{"compound": "As1 Bi1 O4", "space_group": "No. 88", "method": "r2SCAN+rVV10", "cell volume per atom [Å3/atom]": 13, "experimental value": "volume 12.58 Å³/atom (diffraction)"}